Q: What does r2SCAN meta-GGA give for ordered Zr₀.₅Ti₀.₅Pd (space group Pmmn) (spin-unpolarized)?
A: The density is 8.35 g/cm³, the cohesive energy is 5.21 eV/atom and the states at Fermi level is 0.527 per eV per atom.

Task: estimate the r2SCAN meta-GGA result for double perovskite Ba2MgWO6 (space group Fm-3m).
Answer: hole self-trapping energy 0.46 eV and depth of the self-trapped hole's level 1.61 eV

Task: estimate the r2SCAN meta-GGA result for Mn₂NiGe₂ (manganese nickel germanide) (space group P-6m2).
Answer: formation energy -0.2 eV/atom

Task: estimate the DFT code (PBEsol) result for GaN: GaN with 1 C, 1 Ga and 1 O added, and 2 N removed, in charge state +1, structure 4f2deb.
Answer: energy from the start -0.04 eV

Q: What does DFT (PBE) give for La₅Tl₂ intermetallic (space group I4/mmm)?
A: The formation energy is -0.2 eV/atom.

Q: What does r2SCAN meta-GGA give for Y10Mg11Ga12O44 (space group P-1)?
A: The density is 4.82 g/cm³, the energy above competing phases is 46 meV/atom and the cohesive energy is 5.76 eV/atom.

Q: What does r2SCAN meta-GGA give for AgNiF4 (space group Cmmm)?
A: The largest atomic moment is 1.39 μB, the magnetisation is 0.15 T, the size of the spin polarisation at Fermi level is 100 % and the lead of parallel spins over the best other order is 58 meV per magnetic atom.

Task: estimate the r2SCAN meta-GGA result for B1 N1 (space group F-43m).
Answer: electronic permittivity by r2SCAN 4.43
When it is measured, the electronic permittivity is 4.5.

Task: estimate the r2SCAN meta-GGA result for ZrNiP (zirconium nickel phosphide) (space group P6₃/mmc).
Answer: density 6.80 g/cm³, energy above competing phases -46 meV/atom, cohesive energy 5.83 eV/atom and states at Fermi level 0.56 per eV per atom

Task: estimate the HSE06 hybrid DFT result for Li₂Mg₃S₄ (lithium magnesium sulfide) (space group R-3m).
Answer: calculated band gap 4.3 eV

Task: estimate the r2SCAN meta-GGA result for LiYS2 (space group R-3m).
Answer: volume 20 Å³/atom

Q: What does r2SCAN meta-GGA give for Mg₂Ni₄Cu₂B (magnesium nickel copper boride) (space group I4/mmm)?
A: The volume is 12 Å³/atom.

Q: What does our DFT code (r2SCAN) give for GaSb:Zn (N_Zn = 10^18.87 cm⁻³, T_growth = 400 °C, anion share = 0.6) (remark: in holes, at the solubility limit)?
A: The log10 of the doping limit per cm³ is 20.58.

Task: estimate the DFT (PBEsol) result for Tl knocked out of GaAs at −1.7% strain.
Answer: energy of the Frenkel pair 4.78 eV and pair's relaxation volume -6.82 Å³

Q: What does HSE06 hybrid DFT give for PbGe2O6 (space group P-31m)?
A: The calculated least direct gap is 1.85 eV.

Q: What does our DFT code (PBE) with saddles give for 0.6% Sc-doped Ag with 42 nm grains and Σ5(310) GBs?
A: The activation energy of silver at the annealed coverage is 0.716 eV, the solute left in the grains is 0.321 at% and the segregation energy is -0.456 eV.

Task: estimate the DFT code (PBEsol) result for Si: the Si(001) surface with 1 Ge and 3 O added, and 1 Si removed, structure 8ddc9d.
Answer: energy from the start -5.38 eV

Task: estimate the GW (G0W0@r2SCAN) result for CsLaCdS₃ (cesium lanthanum cadmium sulfide) (space group Cmcm).
Answer: calculated band gap 4.1 eV

Q: What does r2SCAN meta-GGA give for LaPt₂Sn intermetallic (space group P6₃/mmc)?
A: The density is 12.11 g/cm³, the energy above competing phases is 54 meV/atom, the cohesive energy is 5.65 eV/atom and the states at Fermi level is 0.50 per eV per atom.

Task: estimate the DFT code (r2SCAN) result for boron-doped 4H-SiC with a doping concentration of 10^18.5 cm⁻³, grown at 1500 °C, an anion share of 1 and a hydrogen pressure of 10^0 bar (remark: hydrogen from H2 or its compound with the anion, whichever gives it the lower chemical potential).
Answer: log10 of the holes per cm³ 17.79, acceptor level 0.165 eV, log10 of the compensating charge per cm³ 12.98 and supersaturation -0.176 eV

Task: estimate the DFT (PBEsol) result for the cation-first MgZn₂CdSe₄-on-Ga₃InAs₄ heterojunction at a strain of +0.8%.
Answer: size of the barrier's strain 0.144 %

Task: estimate the DFT (PBE) result for ThZn₂ intermetallic (space group P6/mmm).
Answer: calculated band gap 0.0 eV

Q: What does r2SCAN meta-GGA give for YScO₃ (yttrium scandium oxide) (space group Pnma)?
A: The formation energy is -3.9 eV/atom.

Task: estimate the HSE06, with the vacuum from r2SCAN+rVV10 result for the (100) surface of ThO(TeO3) (space group P21/c).
Answer: ionisation energy by HSE06 6.46 eV and electron affinity by HSE06 at the most stable face 1.22 eV

Task: estimate the r2SCAN meta-GGA result for TbIrSn (space group P-62m).
Answer: volume 21 Å³/atom

Task: estimate the r2SCAN meta-GGA result for CrB-type ZrAl(010) surface (space group Cmcm).
Answer: surface energy 1.9 J/m2

Q: What does VASP (PBEsol with hybrid band edges) give for a crystal of WSe₂ with niobium doping of 10^20.65 per cm³, thermally annealed at 775 °C following 1100 °C growth at anion share 0.65 under hydrogen at 10^−3 bar?
A: The log10 of the holes per cm³ is 20.65, the acceptor level is 0.139 eV, the log10 of the solubility per cm³ is 20.86 and the supersaturation is -0.140 eV.

Task: estimate the DFT (PBE) result for SrIr₂B₂ (strontium iridium boride) (space group I4/mmm).
Answer: formation energy -0.5 eV/atom

Task: estimate the VASP (PBE+U) result for the Be–O pair in the 10 nm Ga₁₈In₁₈N₃₆ layer.
Answer: level above the valence edge 0.1275 eV

Task: estimate the RPBE result for the (131) facet of IrCu₄Zn intermetallic (space group Cmmm).
Answer: energy of CH4's fragments side by side in RPBE 0.23 eV

Q: What does r2SCAN meta-GGA give for the (111) facet of Pt₄AuInP (platinum gold indium phosphide) (space group P4/mmm)?
A: The work function is 4.9 eV.

Task: estimate the r2SCAN meta-GGA result for TiN: the TiN(001) surface with 2 O and 1 H added, and 1 N removed, structure 3f8654.
Answer: energy from the start -0.30 eV